At the PBEsol ΔSCF, scaled to measurement level, Ga₂Mg₂BaN₄ in P4/m shows an estimated energy of the first Ce³⁺ 4f–5d absorption band of 2.46 eV.
According to r2SCAN meta-GGA, a neutral Al monovacancy (VAl) in AlSc₃N₂ in P6₃/mmc has a net moment change per monovacancy (ΔM_vac) of 0.76 μB.